Calculated properties

Task: estimate the HSE06@PBE result for Pb4Zr2Sb2O13 (Imm2) (external pressure of 3 GPa).
Answer: computed smallest direct gap 3.443 eV

Q: What does GW (G₀W₀@PBE) give for cristobalite-type BPO4?
A: The computed smallest direct gap is 10.85 eV.

Q: What does HSE give for HfZr4O10 (I4/m) (biaxially strained by +1.5% in the (100) plane)?
A: The computed smallest direct gap is 5.104 eV.

Task: estimate the GGA-PBEsol result for LiAg3O2 (R-3m) (at 7.5 GPa).
Answer: computed smallest direct gap 1.343 eV

Q: What does LDA give for Cd2SSe (I212121) (biaxially strained by -1% in the (001) plane)?
A: The computed smallest direct gap is 0.486 eV.

Task: estimate the r²SCAN result for cubic perovskite AlBiO3 (Pm-3m) (at 2.5 GPa).
Answer: computed smallest direct gap 2.447 eV

Q: What does GW (G₀W₀@PBEsol) give for LaYGa2O6 (P4/mmm) (external pressure of 12 GPa)?
A: The computed smallest direct gap is 4.695 eV.

Q: What does rev-vdW-DF2 give for CdSnO2 (P4mm) (at 1 GPa)?
A: The computed smallest direct gap is 1.091 eV.

Q: What does GW (G₀W₀@PBE) give for Sc2InBN4 (P3m1)?
A: The computed smallest direct gap is 1.669 eV.

Q: What does HSE06@PBE give for LiBiO3 (R-3c) (constrained to the LiNbO3 lattice)?
A: The computed smallest direct gap is 2.574 eV.
Measurements on unstrained LiBiO3 (Pccn) find an optical gap of 1.8 eV (diffuse reflectance).

Q: What does mBJ give for GeSi2N4 (Cc) (+1% biaxial strain in the (001) plane)?
A: The computed smallest direct gap is 4.265 eV.

Q: What does GW (G₀W₀@PBE) give for NaYF4 (R-3m)?
A: The computed smallest direct gap is 10.12 eV.

Q: What does r2SCAN+rVV10 give for WSTe (P-6m2) (external pressure of 1.5 GPa) (remark: doubtful: the gap is so narrow that the bands may be crossed or inverted)?
A: The computed smallest direct gap is 0.306 eV.

Q: What does mBJ give for HfSn3O8 (C222)?
A: The computed smallest direct gap is 4.393 eV.

Task: estimate the HSE result for beta-Li3Sb.
Answer: computed smallest direct gap 3.253 eV
In experiments on Li3Sb (Fm-3m), the smallest direct gap is 3.1 eV (film, optical).

Task: estimate the revTPSS result for rock-salt PbSe (Fm-3m) (biaxially strained by +1% in the (001) plane).
Answer: computed smallest direct gap 0.422 eV
In the lab, unstrained PbSe (rocksalt, Fm-3m) shows a smallest direct gap of 0.29 eV (300 K, direct).